DFT results

tetragonal AlV₂Ti [P4₂/mmc, #131] was studied in DFT-PBE, where its largest atomic moment equals 0.40 μB, its magnetisation equals 0.00 T, its size of the spin polarisation at Fermi level equals 0.0 % and its lead of parallel spins over the best other order equals -2.5 meV per magnetic atom.
Within DFT-r2SCAN, CrVO4 [C2] is found to have a largest atomic moment of 2.31 μB, a magnetisation of 0.54 T and a lead of parallel spins over the best other order of 13 meV per magnetic atom. Measurements on CrVO4 (Cmcm) find an ordered moment of 2.1 μB (powder, for Cr, 4.2 K, low-resolution neutron diffraction).
Within r2SCAN+U, Sr3Cr10O16 [Cmm2] (remark: the magnetic order is undecided) is found to have a largest atomic moment of 2.98 μB, a magnetisation of 0.00 T and a size of the spin polarisation at Fermi level of 1 %.
Within DFT-r2SCAN, orthorhombic Cu₃Rh₂Sr [Cmmm, #65] is found to have a largest atomic moment of 0.39 μB, a magnetisation of 0.00 T, a size of the spin polarisation at Fermi level of 0.0 % and a lead of parallel spins over the best other order of -5.6 meV per magnetic atom.
Within r2SCAN+rVV10, tetragonal Ba₃Ag₂O₅Br [P4/mmm, #123] is found to have a largest atomic moment of 0.46 μB, a magnetisation of 0.00 T, a size of the spin polarisation at Fermi level of 0.0 % and a lead of parallel spins over the best other order of -20 meV per magnetic atom.
Within r2SCAN+rVV10, CsFeI3 [P63/mmc] is found to have a largest atomic moment of 3.53 μB and a magnetisation of 0.00 T.
Within r2SCAN+U, tetragonal CeKCs₂I₆ [I4/m, #87] (remark: the magnetic order is undecided) is found to have a largest atomic moment of 1.03 μB, a magnetisation of 0.02 T and a lead of parallel spins over the best other order of 0.0 meV per magnetic atom.
Within r2SCAN+U, monoclinic Mn₂CoF₆ [P2₁/c, #14] is found to have a largest atomic moment of 4.22 μB, a magnetisation of 0.00 T and a lead of parallel spins over the best other order of -19 meV per magnetic atom.
Sr2CuTeO6 [I4/m] was studied in DFT-r2SCAN, where its largest atomic moment equals 0.68 μB, its magnetisation equals 0.00 T and its lead of parallel spins over the best other order equals -2 meV per magnetic atom. As measured, Sr2CuTeO6 (I4/m) has an ordered moment of 0.69 μB (tetragonal double perovskite, powder, for Cu, 1.5 K, neutron diffraction).
orthorhombic VTi₂Br₆ [Pnn2, #34] was studied in r2SCAN+rVV10 (remark: the magnetic order is undecided), where its largest atomic moment equals 2.57 μB, its magnetisation equals 0.15 T and its lead of parallel spins over the best other order equals -46.6 meV per magnetic atom.
Within r2SCAN+U, orthorhombic LiFeO₅S [Pnma, #62] is found to have a largest atomic moment of 3.81 μB, a magnetisation of 0.00 T and a lead of parallel spins over the best other order of -144 meV per magnetic atom.
rhombohedral WCr₂Ra₃O₉ [R3̄m, #166] was studied in r2SCAN+U+rVV10, where its largest atomic moment equals 2.29 μB, its magnetisation equals 0.00 T and its lead of parallel spins over the best other order equals -120.9 meV per magnetic atom.